DFT results

Q: What does r²SCAN+rVV10 give for CsCl-type CsI (Pm-3m)?
A: The formation energy is -1.80 eV per atom.
In experiments on it, the formation enthalpy is -346.6 kJ/mol (298.15 K, evaluated thermochemical data).

Task: estimate the PET-MAD (a learned potential that was trained on r²SCAN), at its own relaxed structure and not DFT's result for ZrCl<sub>4</sub> (P2/c).
Answer: formation energy -2.11 eV per atom
In the lab, it shows a formation enthalpy of -980.52 kJ/mol (polycrystal, 298.15 K, chlorination calorimetry).

Task: estimate the PET-OMATPES (a learned potential that was trained on r²SCAN), at its own relaxed structure and not DFT's result for GaMnFe<sub>2</sub> (Fm-3m) (remark: in space group I4/mmm).
Answer: formation energy -0.10 eV per atom

Task: estimate the DFT (LDA) result for forsterite (Mg<sub>2</sub>SiO<sub>4</sub>).
Answer: formation energy -3.16 eV per atom
Experiment gives Mg2SiO4 (Pnma) a formation enthalpy of -2174 kJ/mol (298 K).

Q: What does DFT-r2SCAN give for SnMnCo<sub>2</sub> (Fm-3m)?
A: The formation energy is -0.13 eV per atom.
Experiment gives it a formation enthalpy of -62.5 kJ/mol, or -0.162 eV per atom (give or take 0.029, at 298 K, by direct synthesis calorimetry).

Q: What does BEEF-vdW, with its ensemble's spread give for MgCu2-type Pt<sub>2</sub>Tm?
A: The formation energy is -1.07 eV per atom.

Q: What does DFT-r2SCAN give for CaAl<sub>2</sub>Si<sub>2</sub>O<sub>7</sub>(OH)<sub>2</sub>·H<sub>2</sub>O (Cmcm)?
A: The formation energy is -2.56 eV per atom.
In the lab, CaAl2Si2O7(OH)2·H2O (Cmcm) shows a formation enthalpy of -4879.1 kJ/mol for CaAl2Si2O7(OH)2(H2O) (lawsonite, 298.15 K).

Q: What does r²SCAN-L give for δ-NbN?
A: The formation energy is -1.06 eV per atom.
In experiments on NbN (phase not stated), the formation enthalpy is -56.2 kcal/mol, or -1.22 eV/atom (298 K).

Q: What does MS2 give for rock-salt RbI (Fm-3m)?
A: The formation energy is -1.58 eV per atom.
In experiments on it, the formation enthalpy is -79 kcal/mol (298 K).

Task: estimate the DFT-PBEsol result for Cr3Si-type AlNb<sub>3</sub>.
Answer: formation energy -0.18 eV per atom
Measurements on it find a formation enthalpy of -77 kJ/mol, or -0.2 eV/atom (powder, 298 K, Knudsen effusion vapour pressure).

Task: estimate the SCAN result for Cs5P5Se12 (P-4).
Answer: formation energy -0.72 eV per atom

Q: What does DFT-r2SCAN give for SnAg<sub>2</sub>BaS<sub>4</sub> (I222)?
A: The formation energy is -0.93 eV per atom.

Task: estimate the RPA result for MnBr2 (P-3m1) (on the r2SCAN+U+rVV10 structure) (remark: from α-Mn).
Answer: formation energy -1.32 eV per atom
As measured, it has a formation enthalpy of -384.9 kJ/mol (hexagonal, 298 K).

Q: What does HSEsol give for antifluorite Na<sub>2</sub>O?
A: The formation energy is -1.24 eV per atom.
In experiments on it, the formation enthalpy is -418 kJ/mol (C1 (antifluorite), 298 K).

Q: What does PBE+D3 give for smithsonite (ZnCO3) (R-3c)?
A: The formation energy is -1.44 eV per atom.
In the lab, it shows a formation enthalpy of -812.78 kJ/mol (298.15 K).

Q: What does optB88-vdW give for vacancy-ordered double perovskite Cs2SnBr6 (Fm-3m)?
A: The formation energy is -1.33 eV per atom.

Q: What does rVV10 give for MgS (F-43m)?
A: The formation energy is -1.53 eV per atom.
In experiments on MgS (Fm-3m), the formation enthalpy is -346 kJ/mol (298.15 K).

Task: estimate the PET-OMATPES (a learned potential that was trained on r²SCAN), at its own relaxed structure and not DFT's result for anglesite (PbSO<sub>4</sub>) (Pnma).
Answer: formation energy -1.58 eV per atom
When it is measured, the formation enthalpy is -219.9 kcal/mol (BaSO4 type, 298 K).

Q: What does DFT (LDA) give for zinc-blende AlP (F-43m)?
A: The formation energy is -0.60 eV per atom.
In experiments on it, the formation enthalpy is -166.5 kJ/mol (single crystal, 298 K).

Task: estimate the r²SCAN+D3 result for BiPdGd (F-43m).
Answer: formation energy -1.03 eV per atom

Q: What does HSE06+D3 give for wurtzite-derived Zn<sub>2</sub>PN<sub>3</sub>?
A: The formation energy is -0.55 eV per atom.

Q: What does DFT-r2SCAN give for brownmillerite Fe<sub>2</sub>Ca<sub>2</sub>O<sub>5</sub>?
A: The formation energy is -2.42 eV per atom.
Experiment gives it a formation enthalpy of -2130.1 kJ/mol (298 K).

Task: estimate the HSE06+D3 result for monoclinic Sm<sub>2</sub>O<sub>3</sub>.
Answer: formation energy -3.64 eV per atom
In experiments on it, the formation enthalpy is -1820 kJ/mol (powder, 298 K, solution calorimetry).

Task: estimate the DFT (LDA) result for AgAsSe<sub>2</sub> (R-3m).
Answer: formation energy -0.08 eV per atom
In the lab, AgAsSe2 (phase not stated) shows a formation enthalpy of -0.141 eV/atom (298 K, EMF).